Computed values

Crystal; Space group; Case; Method; Remark; Result; experiment
β-gallium oxide; -; Ca_Ga center (4-fold site), substituted fraction x = 1/12; PET-OMat-S+D3(BJ) (machine-learned potential); -; energy of substitution 0.4 eV; -
trigonal C4Hf2SiTi; P3m1; Nb_Ti center, substituted fraction x = 1/4; HSE06; doubtful; "total spin moment per cell 0.444 Bohr magnetons; max. atomic spin moment ms 0.023 Bohr magnetons"; -
monoclinic AuPd8Sr3; C2/m; v_Sr^0 center (16-fold site), simulation box of 36 atoms; PBEsol; -; D(E) averaged from about 0.4 eV below to about 0.4 eV above EF 0.686 states/eV per atom; -
In5N2PAs2; Cm; neutral As vacancy (site 1 of 2), 30-atom cell, from the pure elements; r²SCAN; -; defect formation energy 1.2 eV; -
tetragonal C2HfN2Ti3; P4/mmm; Hf_Ti^0 center (next to 4 C and 2 N), simulation box of 32 atoms; optB88-vdW; -; D(E) averaged from about 0.4 eV below to about 0.4 eV above EF 0.308 states/eV per atom; -
orthorhombic Bi4O4Se3; Amm2; -; r²SCAN; -; "a 8.361 Å; unit cell dimension b 11.78 Å; lattice parameter c 13.30 Å"; -
tetragonal CaIrSn; P4/nmm; -; PBEsol; -; "elastic stiffness constant C33 107.6 GPa; elastic stiffness constant C44 21.18 GPa; Poisson's ratio from the Hill-averaged bulk and shear moduli 0.283; polycrystalline P-wave velocity 3.747 km s⁻¹; polycrystalline transverse sound velocity 2.061 km s⁻¹; Debye temperature from elastic wave velocities 242.1 K"; -
PdIn; Pm-3m; Sc substituting for In, 1 in 16; r²SCAN+SOC; -; energy of substitution -1.3 eV; -
tetragonal Al2CaCu2; P4/nmm; (100) surface plane, 4.1 Å thick film; HSE06; -; calculated band gap 0.0 eV; -
tetragonal BClN2Zr; I-4m2; -; PET-MAD-S 1.6 (machine-learned potential); -; cell volume per atom 14 Å3/atom; -
monoclinic BaPd2SrTe2; Pc; -; PBE0; -; calculated band gap 1.5 eV; -
orthorhombic BeP2Sr2; Cmc21; P_Be^0 center, pure-element reservoirs, 30-atom supercell; r²SCAN; -; defect formation energy 1.0 eV; -
orthorhombic nickel monoboride; Pnma; -; r²SCAN+rVV10; -; E_form -0.2 eV/atom; NiB (Cmcm): formation enthalpy = -46 kJ/mol (quoted from thermochemical reference data)
trigonal As2GaIn5P4; P3m1; O_i^0 center, pure-element reservoirs, 36-atom supercell; MACE-MPA-0 (machine-learned potential); -; defect formation energy -1.1 eV; -
InSnBi; F-43m; (110) surface, 12.9 Å film; HSE06; -; D(E) averaged from about 0.2 eV below to about 0.2 eV above EF 0.307 states/eV per atom; -
cubic lithium sulfide; -; (110) surface plane, 4.0 Å thick film; PBEsol; -; electron affinity χ 1.8 eV; -
tetragonal AlCuPd2; I4/mmm; (100) surface plane, 6.0 Å thick film; r²SCAN+D3(BJ)-ATM; -; surface energy 1.9 J m-2; -
hexagonal Al3Ga2SnSr5; P-6m2; Zn_Ga center, substituted fraction x = 1/6; HSE06; doubtful: it includes the strain energy of another functional's geometry; energy of substitution 0.7 eV; -
Cu2ZnSnS4; I-4; Ag substituting for Zn, 1 in 4; PBEsol; -; energy of substitution 1.4 eV; -
tetragonal Mg2Si2Y; P4/mmm; v_Mg^0 center (site 2 of 2), simulation box of 30 atoms; HSE06; -; D(E) averaged from about 0.4 eV below to about 0.4 eV above EF 0.251 states/eV per atom; -
ThSi2-type yttrium disilicide; -; Sr_Y center, substituted fraction x = 1/10; PBEsol; -; energy of substitution 0.8 eV; -
monoclinic CaI4Li2; C2/m; (110) surface plane, 17.3 Å thick film; PBEsol; -; electron affinity χ 2.8 eV; -
orthorhombic AlGa3N6Sc2; Cmmm; (010) surface plane, 12.8 Å thick film; HSE06; -; calculated band gap 1.5 eV; -
monoclinic Br3ClI2Rb2Te; Cm; -; LAK; doubtful; average electron effective mass 0.53 m0; -